Formula & Symmetry & Functional & Remark & Lattice parameter along the a axis [angstrom] & b-axis lattice constant [angstrom] & c-axis length [angstrom] & β angle [°] & measured \\
\hline
FePS$_3$ & C2/m, monoclinic & revTPSS & it relaxed far from the starting structure & 5.956 & 10.056 & 8.379 & 103.34 & a = 5.943, b = 10.299, c = 6.716 Å (ambient monoclinic (HP 0), 300 K, synchrotron powder XRD, on the paper's own axes) \\